DFT results

[PBE+D3] rutile tin(IV) oxide, point defect Bi_Sn, +3% biaxial strain in the (001) plane, 1/8 doping (remark: doubtful: it includes the strain energy of another functional's geometry): substitution energy = 2.46 eV
[DFT-PBEsol] Cd3S2Se (Imm2), (010) surface, 12.6 Å slab: electron affinity = 4.56 eV
[r2SCAN+rVV10] Al3Ni (Pm-3m), (111) surface, 6.7 Å slab: density of states within about 0.2 eV of the Fermi level = 0.436 states/eV per atom
[DFT-r2SCAN] In2AlN3 (Cm), point defect Si_N (site 2 of 6), doped with 4.17% silicon: net spin moment of the cell = 1 μB, largest spin moment on one atom = 0.175 μB
[Stillinger-Weber (force field)] Cd4S2SeTe (Pm): volume = 27.6 Å³/atom
[DFT-PBE] titanium monosilicide (Cmmm): density of states within about 0.2 eV of the Fermi level = 0.565 states/eV per atom
[PET-OMAD-S (machine-learned potential)] HfZr2TiSi4 (Pm): formation energy = -0.94 eV/atom
[SevenNet-l3i5 (machine-learned potential)] D022-TiGa3 (I4/mmm): formation energy = -0.39 eV/atom
[r2SCAN+D3(BJ)] cubic SrSnO3 (Pm-3m) (remark: doubtful): hole mass (harmonic mean over directions) = 1.012 m_e
[DFT-PBE] rhombohedral Ba2BiTaO6, point defect Si_Bi, 1 out of 4 (remark: doubtful): substitution energy = -1.65 eV
[DFT-PBE] W2Mo (P-3m1), (10-10) surface, 15.4 Å slab: work function = 4.30 eV
[DFT-PBEsol] InBiSb2Te6, two-dimensional (2D) nanosheet (remark: doubtful): ionization potential = 5.17 eV
[DFT (LDA)] Ta2Ga3Ag3 (P-4m2): volume = 15.8 Å³/atom
[PBE+D3(BJ)] 3R-MoSSe (R3m), sheet, 1 layer (remark: doubtful): electron affinity = 3.56 eV
[DFT-PBEsol] Na2CuF4 (P21/c): magnetic moment = 0.14 μB/atom
[DFT-PBEsol] copper monoxide (P42/mmc): volume = 10.7 Å³/atom [experiment: CuO (C2/c): volume = 10.13 Å³/atom (diffraction)]
[PBE+D3(BJ)] titanium disulphide (P-3m1), point defect V_S⁰, 27-atom host supercell, S-rich regime: formation energy = 2.29 eV
[DFT (LDA)] lead monoselenide (Cmcm), two-dimensional (2D) nanosheet, 3 layers thick: ionization potential = 4.74 eV
[DFT-PBEsol] AgCuAl2 (P4mm), (110) surface, 4.0 Å slab: mean distance to the nearest neighbour = 2.597 Å, distance between the film's outermost nuclei = 2.141 Å, shortest distance between two atoms = 2.477 Å
[DFT-PBEsol] C54 titanium disilicide (Fddd): lattice constant a = 4.768 Å, lattice constant b = 8.192 Å, lattice constant c = 8.508 Å [experiment: a = 4.8, b = 8.268, c = 8.552 Å (diffraction, on the paper's own axes)]
[PBE+D3] In2Al2SiO8 (C2/m): volume = 11.2 Å³/atom
[DFT-PBEsol] C1b MnPtSb, (110) surface, 10.9 Å slab: work function = 4.62 eV
[optB88-vdW] FeB-type hafnium monosilicide (Pnma), (100) surface, 3.5 Å slab: work function = 3.40 eV
[HSE06@PBE] zinc-blende SiGe (F-43m), (110) surface, d_slab = 15.9 Å, hydrogen termination: electron affinity = 3.29 eV